First-principles data

Within MACE-MPA-0 (machine-learned potential), ordered Cd0.5Zn0.5SnAs2 (#82) (remark: without LO-TO splitting) is found to have a maximum zone-center phonon frequency (no LO-TO splitting) of 217 1/cm.
SrRh2B2N (#139) (external pressure of 5 GPa) was studied in r2SCAN meta-GGA (remark: without LO-TO splitting), where its maximum zone-center phonon frequency (no LO-TO splitting) equals 1204 1/cm.
GaAl4N2As3 (#119) was studied in r2SCAN meta-GGA (remark: without LO-TO splitting), where its maximum zone-center phonon frequency (no LO-TO splitting) equals 567 1/cm.
Within r2SCAN meta-GGA, HgTe (F-43m) (+2.4% biaxial strain in the (001) plane) (remark: without LO-TO splitting) is found to have a maximum zone-center phonon frequency (no LO-TO splitting) of 99 1/cm. As measured, HgTe (zinc blende, F-43m) has a highest zone-centre phonon of 116 cm⁻¹ (film, 1.5 K, resonant Raman scattering).
dicesium telluride (#225) was studied in DFT (PBEsol) (remark: without LO-TO splitting), where its maximum zone-center phonon frequency (no LO-TO splitting) equals 74 1/cm.
Mo2Si3C5 (#160) (-1% [0001] uniaxial strain) was studied in r2SCAN meta-GGA (remark: without LO-TO splitting), where its maximum zone-center phonon frequency (no LO-TO splitting) equals 814 1/cm.
Within r2SCAN meta-GGA, BePbPAs (I212121) (remark: without LO-TO splitting) is found to have a maximum zone-center phonon frequency (no LO-TO splitting) of 542 1/cm.
Ta2Nb3TiC6 (#156) was studied in MACE-MPA-0 (machine-learned potential) (remark: without LO-TO splitting), where its maximum zone-center phonon frequency (no LO-TO splitting) equals 687 1/cm.
Within HSE06 hybrid DFT, Ta2NbGa2 (#127) (fixed Ta2NbSi2 cell) (remark: without LO-TO splitting) is found to have a maximum zone-center phonon frequency (no LO-TO splitting) of 337 1/cm.
ordered Cd0.5Zn0.5S0.75Te0.25 (#160) ((0001) in-plane biaxial strain of -3%, no out-of-plane cell relaxation) was studied in SG4 (remark: without LO-TO splitting), where its maximum zone-center phonon frequency (no LO-TO splitting) equals 349 1/cm.
La5In (#123) was studied in DFT (PBEsol) (remark: without LO-TO splitting), where its maximum zone-center phonon frequency (no LO-TO splitting) equals 117 1/cm.
Rb2CdF6 (Fm-3m) was studied in HSE06 hybrid DFT (remark: doubtful: the run may have ended in a false, metastable or unconverged electronic or spin state; without LO-TO splitting), where its maximum zone-center phonon frequency (no LO-TO splitting) equals 471 1/cm.
GdHBr2 (#194) was studied in r2SCAN+D3(BJ) (remark: without LO-TO splitting), where its maximum zone-center phonon frequency (no LO-TO splitting) equals 1109 1/cm.
Ba2ScSnO6 (#225) was studied in PET-OMAD-S (machine-learned potential) (remark: without LO-TO splitting), where its maximum zone-center phonon frequency (no LO-TO splitting) equals 701 1/cm.
Al2PSb (R3m) (+2.25% uniaxial strain along [0001]) was studied in r2SCAN meta-GGA (remark: without LO-TO splitting), where its maximum zone-center phonon frequency (no LO-TO splitting) equals 421 1/cm.
CoNiAgAl (Pmm2) was studied in r2SCAN meta-GGA (remark: without LO-TO splitting), where its maximum zone-center phonon frequency (no LO-TO splitting) equals 317 1/cm.
Within DFT (PBEsol), ScGaAl (P-6m2) (remark: without LO-TO splitting) is found to have a maximum zone-center phonon frequency (no LO-TO splitting) of 337 1/cm.
ordered In0.5Ga2.5BP4 (#160) (fixed InGa5B2As8 cell) was studied in MACE-MPA-0 (machine-learned potential) (remark: without LO-TO splitting), where its maximum zone-center phonon frequency (no LO-TO splitting) equals 540 1/cm.
Within EAM (force field), AgTaPt2 (#25) (remark: without LO-TO splitting) is found to have a maximum zone-center phonon frequency (no LO-TO splitting) of 171 1/cm.
Within HSE06 hybrid DFT, PtAu3 (#221) (fixed PtPd3 cell) (remark: without LO-TO splitting) is found to have a maximum zone-center phonon frequency (no LO-TO splitting) of 213 1/cm.
Within r2SCAN meta-GGA, ordered Mg0.2Cd0.8S (#160) (remark: without LO-TO splitting) is found to have a maximum zone-center phonon frequency (no LO-TO splitting) of 372 1/cm.
Y2AgF8 (#12) (fixed La2AgF8 cell) was studied in PET-MAD-S 1.6 (machine-learned potential) (remark: without LO-TO splitting), where its maximum zone-center phonon frequency (no LO-TO splitting) equals 433 1/cm.
Within BEEF-vdW, CaMg (Pm-3m) (on the lattice of CaZn) (remark: without LO-TO splitting) is found to have a maximum zone-center phonon frequency (no LO-TO splitting) of 259 1/cm.
Within PET-OMat-S (machine-learned potential), TaNi5 (#189) (fixed VNi5 cell) (remark: without LO-TO splitting) is found to have a maximum zone-center phonon frequency (no LO-TO splitting) of 325 1/cm.